Simulation summary

In experiments on Mn3Si (Fm-3m), a = 5.72 Å (cubic AlFe3-type, powder, 300 K, X-ray diffraction). At the GGA-PBE level, D03 trimanganese silicide (remark: doubtful) shows a lattice constant a of 5.642 Å.

At the GGA-PBE level, monoclinic InAlPBi in Cm, #8 shows a volume of 29.6 Å³ per atom.

At the GGA-PBEsol level, triclinic LaB2O4Br in P-1, #2 shows a formation energy of -2.75 eV per atom.

At the PET-OMat-S (machine-learned potential) level, a neutral tellurium vacancy (VTe) (site 1 of 5) in monoclinic ordered MoS0.75Te1.25 in Pm, #6 (24-atom supercell, referenced to the pure elements) (remark: doubtful: it includes the strain energy of another functional's geometry) shows a formation energy of 2.33 eV.

According to vdW-DF, the rhombohedral Ga2In3PAs4 (11-20) surface in R3m, #160 (8.4-Å-thick slab) has an ionization potential of 5.05 eV.

According to MACE-MPA-0 (machine-learned potential), monoclinic GaAl4InN6 in Cm, #8 has a shear modulus (Hill average) of 98.76 GPa, a Young's modulus (Hill average) of 249.1 GPa, a highest zone-centre vibration of the computed cell of 772.8 cm⁻¹, an energy of mixing from InGa5N6 and InAl5N6 in the Cm structure of -5.058 meV/atom, a Poisson's ratio (Hill average) of 0.261 and a Vickers hardness (empirical estimate) of 14.91 GPa.

At the GGA-PBE level, triclinic NbTa2CN2 in P1, #1 shows a lattice constant a of 2.936 Å, a lattice constant b of 5.221 Å and a lattice constant c of 5.298 Å.

According to LDA, monoclinic Al6AsPN4 in Cm, #8 (remark: doubtful: it includes the strain energy of another functional's geometry) has an energy of mixing from Al3PN2 and Al3AsN2 in the Cmc21 structure of 1.228 meV/atom.

At the GGA-PBE level, a neutral Zn interstitial in Zn4TeSe2S in P-42m (32-atom cell, from the pure elements) (remark: doubtful: it includes the strain energy of another functional's geometry) shows a formation energy of 3.10 eV.

At the r²SCAN level, the (001) surface of Ag2Al3 in C2/m (15.0 Å film) (remark: doubtful: it includes the strain energy of another functional's geometry) shows a surface energy of 1.01 J/m².

At the r²SCAN level, tetragonal ordered Cs0.5Rb0.5Br in P4/mmm, #123 shows a bulk modulus of 16 GPa.

At the revPBE+D3 level, rhombohedral InSbSeTe2 in R3m, #160 (remark: doubtful: the gap is so narrow that the bands may be inverted) shows a mean electron effective mass of 0.21 electron masses.

At the GGA-PBEsol level, substitutional gallium on the germanium site (GaGe) in rutile germanium(IV) oxide in P4_2/mnm, #136 (sublattice concentration 1/8) shows a lattice constant a of 4.446 Å, a lattice constant c of 2.896 Å, a mean distance from the doped site to its 6 nearest neighbours of 1.953 Å and a change in volume per atom of 1.245 %.

At the GGA-PBE level, the tetragonal Al2CuRu (110) surface in P4/mmm, #123 (8.5-Å-thick slab) (remark: doubtful: it includes the strain energy of another functional's geometry) shows a surface energy of 1.55 J/m².

Measurements on bulk RbBr (NaCl structure, Fm-3m) find a band gap of 7.2 eV. According to PBE0@PBE, the rock-salt rubidium bromide (110) surface in Fm-3m, #225 (14.5-Å-thick slab) has a theoretical smallest direct gap of 5.697 eV.

According to GGA-PBEsol, the trigonal Al2Ni9Ge (0001) surface in P-3m1, #164 (6.1-Å-thick slab) has a net magnetic moment of 0.13 μB per atom.

At the r²SCAN level, the rock-salt yttrium monoarsenide (001) surface in Fm-3m, #225 (8.7-Å-thick slab) (remark: doubtful) shows a density of states within about 0.2 eV of the Fermi level of 0.037 states/eV per atom.

At the GGA-PBE level, orthorhombic NiCoB2 in Amm2, #38 shows a lowest optical phonon at the zone centre (negative if imaginary) of 230.7 cm⁻¹.

At the r²SCAN level, the B27 titanium monosilicide (100) surface (6.5-Å-thick slab) shows an electron affinity of 2.93 eV.

At the GGA-PBE level, the (11-20) surface of Cd2STe in P3m1 (6.5 Å film) shows an ionization potential of 5.61 eV.

At the GGA-PBEsol level, substitutional manganese on the niobium site (MnNb) in Heusler AlNi2Nb (sublattice concentration 1/8) shows a density of states within about 0.4 eV of the Fermi level of 0.720 states/eV per atom, a spin polarisation near the Fermi level of 0.73 %, a net spin moment of the cell of 3.055 μB and a largest spin moment on one atom of 3.389 μB.

According to r²SCAN, substitutional aluminum on the zinc site (AlZn) in trigonal Zn2CaSb2 in P-3m1, #164 (sublattice concentration 1/12) has a density of states within about 0.4 eV of the Fermi level of 0.123 states/eV per atom.

Experiment gives the (110) surface of K (Im-3m) a work function of 2.39 eV (single crystal, (110) face). According to r²SCAN, the cubic elemental potassium (110) surface in Im-3m, #229 (7.4-Å-thick slab) (remark: doubtful: the k-mesh, or the interpolation on it, may be too coarse) has a work function of 2.42 eV.

At the PBE+D3(BJ) level, monoclinic Sn2HfSSe5 in Cm, #8 shows a volume of 24.8 Å³ per atom.